Computed values

[DFT-HSE06] NaInGeO₄ (I-4, No. 82) (remark: doubtful): orientationally averaged effective hole mass (harmonic average) = 5.633 m₀
[DFT-r2SCAN] ordered ZnS₀.₂₅Se₀.₇₅ (Cm, No. 8): formation energy from the elements = -0.88 eV per atom
[RPA@r2SCAN] Ti3Fe (Immm): formation energy from the elements = -0.12 eV per atom
[PBE0-1/3] ordered GaP₀.₅As₀.₅ (P3m1, No. 156), shear strain of +2.25% between the [11-20] and [1-100] directions: calculated bandgap = 2.67 eV; vs lab value: unstrained GaP0.5As0.5 (alloy, F-43m): band gap 2.0 eV (300 K)
[PET-OMAD-S (machine-learned potential)] zinc-blende ZnS (F-43m): atomic volume = 19.2 Å3/atom; vs lab value: volume 19.84 Å³/atom (diffraction)
[mTASK] ScSb₃Se₄Te₂ (Cm, No. 8): CBM effective mass = 0.34 m₀
[DFT-r2SCAN] CaInAlCl₅F (P1, No. 1): CBM effective mass = 1.07 m₀
[DFT-PBEsol] RbNaPtH₂ (R3m, No. 160) (remark: doubtful: two programs disagree under PBEsol): orientationally averaged effective hole mass (harmonic average) = 5.236 m₀